Calculated properties

Formula	Symmetry	Case	measured	Theory	Remark	Result
schafarzikite-type zinc antimonite	-	-	volume 15.28 Å³/atom (diffraction)	r2SCAN meta-GGA	-	volume 16 A^3/atom
Ga5 La2 Rh3	Ibam	-	-	r2SCAN meta-GGA	-	elastic shear modulus 45 GPa; tensile modulus 120 GPa
CoRuF6	R-3	-	-	r2SCAN meta-GGA	-	bulk modulus 34 GPa
Au3 Pd4 (112) surface	C2/m	-	-	r2SCAN meta-GGA	-	γ_surf 1.3 J/m^2
Mn3 O10 Sr4	Cmce	-	-	r2SCAN+U	-	elastic shear modulus 61 GPa; tensile modulus 156 GPa
grattarolaite (Fe₃O₃(PO₄))	R3m	temperature: 300	-	Boltzmann equation in PBEsol	-	average phonon linewidth-to-frequency ratio at 300 K from the Boltzmann transport equation with PBEsol 3.49 %; ratio of off-diagonal to total phonon thermal conductivity at 300 K in a PBEsol BTE calculation 11.36 %
La5 Sb3	P6₃/mcm	-	-	r2SCAN meta-GGA	the magnetic order is undecided	net spin moment 0.2 μB/atom
As1 Pr1 Te1	Pnma	-	-	r2SCAN meta-GGA	-	mass density 6.79 g/cm³; signed distance to the hull of all other phases (positive above) -57 meV per atom